Q: What does HSE give for Al₆CuPd₅ (#10)?
A: The electronic density of states near the Fermi level (within about 0.4 eV) is 0.216 states/eV per atom.

Task: estimate the BEEF-vdW result for neutral platinum on the germanium site (8-fold site) in Ge₃Pt₆Si (#12) (30-atom supercell).
Answer: electronic density of states near the Fermi level (within about 0.4 eV) 0.345 states/eV per atom

Q: What does HSE give for In substituting for Ge in V7Ge (Pm-3) (1 in 4)?
A: The electronic density of states near the Fermi level (within about 0.4 eV) is 0.718 states/eV per atom.

Q: What does LDA give for aluminum on the silicon site (next to 6 Sc and 3 Zr) in ScSiZr (#157) (1 out of 18)?
A: The electronic density of states near the Fermi level (within about 0.4 eV) is 1.113 states/eV per atom.

Task: estimate the LDA result for vanadyl molybdate (VMoO₅) (#85).
Answer: electronic density of states near the Fermi level (within about 0.4 eV) 0.320 states/eV per atom and highest spin magnetic moment among all atomic sites 0.000 Bohr magnetons
Experimentally, VMoO5 (P4/n) has an ordered moment of 0.41 μB (for V, 2 K, neutron powder diffraction).

Q: What does LDA give for CsCl-type ruthenium monosilicide?
A: The electronic density of states near the Fermi level (within about 0.4 eV) is 0.169 states/eV per atom.

Task: estimate the WC result for Sb substituting for V in VRh3 (Pm-3m) (1 in 8).
Answer: electronic density of states near the Fermi level (within about 0.4 eV) 0.758 states/eV per atom

Task: estimate the HSE result for Al₂C₆HfNb₇ (#156).
Answer: electronic density of states near the Fermi level (within about 0.4 eV) 0.197 states/eV per atom

Q: What does r2SCAN+rVV10+SOC give for neutral zirconium on the palladium site (site 1 of 4) in Pd₉YZr₂ (#123) (24-atom supercell)?
A: The electronic density of states near the Fermi level (within about 0.4 eV) is 0.407 states/eV per atom.

Task: estimate the HSE result for Sb₃Ti₂Zn (#115).
Answer: electronic density of states near the Fermi level (within about 0.4 eV) 0.498 states/eV per atom

Q: What does r2SCAN+SOC give for neutral niobium on the molybdenum site in C₄Mo₃NbTi₄ (#160) (24-atom supercell)?
A: The electronic density of states near the Fermi level (within about 0.4 eV) is 0.734 states/eV per atom.

Q: What does HSE give for Ag₂AuRh (#65)?
A: The electronic density of states near the Fermi level (within about 0.4 eV) is 0.339 states/eV per atom, the spin polarization near the Fermi level is -33.39 % and the highest spin magnetic moment among all atomic sites is 1.324 Bohr magnetons.

Task: estimate the GGA-PBEsol result for niobium on the titanium site (3-fold site) in CN₄Ti₈ (#166) (1 out of 16).
Answer: electronic density of states near the Fermi level (within about 0.4 eV) 0.536 states/eV per atom

Task: estimate the r2SCAN+rVV10 result for the neutral tin self-interstitial in In₄Mg₄Sn (#139) (27-atom supercell).
Answer: electronic density of states near the Fermi level (within about 0.4 eV) 0.365 states/eV per atom

Q: What does BEEF-vdW give for NiSe₄V₂ (#2) (remark: doubtful: the average over energy may be far from the value at the Fermi level itself, and can even change the other way)?
A: The electronic density of states near the Fermi level (within about 0.4 eV) is 0.790 states/eV per atom.

Task: estimate the r2SCAN+SOC result for beta-cobalt monoaluminide.
Answer: electronic density of states near the Fermi level (within about 0.4 eV) 0.443 states/eV per atom